Simulation summary

According to r2SCAN+rVV10, Cs4Cu3O4 [I-4] has a largest atomic moment of 0.56 μB, a magnetisation of 0.00 T and a lead of parallel spins over the best other order of -23.7 meV per magnetic atom.
According to r2SCAN+U, BaMn2F6 [C2/m] has a largest atomic moment of 4.20 μB, a magnetisation of 0.00 T and a lead of parallel spins over the best other order of -6 meV per magnetic atom.
According to DFT-r2SCAN, As2MnO6 [P-31m, no. 162] has a largest atomic moment of 4.30 μB, a magnetisation of 0.00 T and a lead of parallel spins over the best other order of -7 meV per magnetic atom.
At the DFT-r2SCAN level, Ag2MnO6Te [P-31c, no. 163] shows a largest atomic moment of 2.49 μB, a magnetisation of 0.00 T and a lead of parallel spins over the best other order of -2 meV per magnetic atom.
According to r2SCAN+U, FeTiTaO6 [P42nm] has a largest atomic moment of 4.02 μB, a magnetisation of 0.00 T and a lead of parallel spins over the best other order of -7 meV per magnetic atom.
According to r2SCAN+U, dicalcium ferrite [C2, no. 5] has a largest atomic moment of 3.64 μB, a magnetisation of 0.00 T and a lead of parallel spins over the best other order of -206 meV per magnetic atom. When Ca2Fe2O5 (Pnma) is measured, the ordered moment is 4.5 μB (for Fe, 4.2 K).
At the r2SCAN+U level, triclinic nickel metavanadate shows a largest atomic moment of 1.67 μB, a magnetisation of 0.00 T and a lead of parallel spins over the best other order of -1 meV per magnetic atom.
According to DFT-r2SCAN, Hg13Li2Mn2O3 [Cm, no. 8] has a largest atomic moment of 3.89 μB, a magnetisation of 0.01 T, a size of the spin polarisation at Fermi level of 19 % and a lead of parallel spins over the best other order of -134 meV per magnetic atom.
At the r2SCANh level, double perovskite barium manganese tungstate shows a largest atomic moment of 4.23 μB and a magnetisation of 0.00 T. Measurements on it find an ordered moment of 4.5 μB (cubic double perovskite, for Mn, 2 K, neutron powder diffraction).
According to DFT-r2SCAN, Ni2OsIr3 [P4/mmm] has a largest atomic moment of 0.33 μB, a magnetisation of 0.00 T, a size of the spin polarisation at Fermi level of 0.0 % and a lead of parallel spins over the best other order of -1 meV per magnetic atom.
According to r2SCAN+U, Cr8O21 [P-1] has a largest atomic moment of 2.27 μB, a magnetisation of 0.00 T and a lead of parallel spins over the best other order of -15 meV per magnetic atom.
According to r2SCAN+U, Co2Cs3Fe2O8 [P1, no. 1] has a largest atomic moment of 3.59 μB, a magnetisation of 0.04 T and a lead of parallel spins over the best other order of -465.6 meV per magnetic atom.
At the DFT-r2SCAN level, CoNiSi [Pnma, no. 62] (remark: the magnetic order is undecided) shows a largest atomic moment of 1.18 μB, a magnetisation of 0.00 T, a size of the spin polarisation at Fermi level of 0.0 % and a lead of parallel spins over the best other order of -2 meV per magnetic atom.
At the DFT-PBE level, F5FeOZr [Cmcm, no. 63] shows a largest atomic moment of 3.23 μB, a magnetisation of 0.00 T and a lead of parallel spins over the best other order of -491 meV per magnetic atom.
At the DFT-PBE level, GdNaO2 [I41/amd, no. 141] shows a largest atomic moment of 6.79 μB, a magnetisation of 0.00 T and a lead of parallel spins over the best other order of -10 meV per magnetic atom.
At the DFT-r2SCAN level, Gd2NiIr3Si4 [P-4m2] shows a largest atomic moment of 7.09 μB, a magnetisation of 0.00 T, a size of the spin polarisation at Fermi level of 0.0 % and a lead of parallel spins over the best other order of -9 meV per magnetic atom.